First-principles data

Compound & Symmetry & System & Theory & Remark & Result & experiment \\
\hline
Ag2Cu3Al3 & C2/m & at 6 GPa & LAK & - & calculated bandgap 0.00 eV & - \\
FeI2 & P-3m1 & uniaxially strained by +1% along [11-20] & r2SCAN+rVV10 & - & average lateral strain -0.240 % & - \\
CsCl-type LuIr & - & - & r²SCAN & - & average volume per atom 18.7 Å³/atom & volume = 18.50 Å³/atom (diffraction) \\
ScSbSeTe2 & - & freestanding sheet, strained +2.4% along both in-plane axes & optB88-vdW & - & energy relative to the unstrained structure 8.865 meV per atom; mean in-plane stress (σxx + σyy)/2 (negative in compression) 1.906 N/m & - \\
ordered CsI0.5Br0.5 & Fm-3m & (001) biaxial strain, ε = -1.6% & SevenNet-0 (machine-learned potential) & without LO-TO splitting & ω_max(Γ) 67 cm-1 & - \\
VNbO4 & P-4m2 & - & GGA-PBE & - & near-Fermi-level density of states (DOS, window half-width ≈ 0.2 eV) 0.237 states/eV per atom; spin polarization ratio near the Fermi energy 82.31 % & - \\
RbO4Cl & F-43m & ε_biax = +2.4% in the (001) plane, all other strains zero & GGA-PBE & - & calculated bandgap 5.09 eV & - \\
HfSTe & P3m1 & +2% uniaxial strain along [11-20] & AM05 & - & near-Fermi-level density of states (DOS, window half-width ≈ 0.2 eV) 0.192 states/eV per atom; mean Fermi speed 3.752 10⁵ m/s & - \\